Calculated properties

When MnPt2Se3 in P-3m1, no. 164 is calculated with GGA-PBEsol, the mean atomic volume is 19.1 Å³/atom. In the lab, NiAl (Pm-3m) at ambient pressure shows a volume of 11.96 Å³/atom (diffraction). When B2 nickel monoaluminide in Pm-3m, no. 221 (at a pressure of 10 GPa) is calculated with DFT-LDA, the mean atomic volume is 10.9 Å³/atom.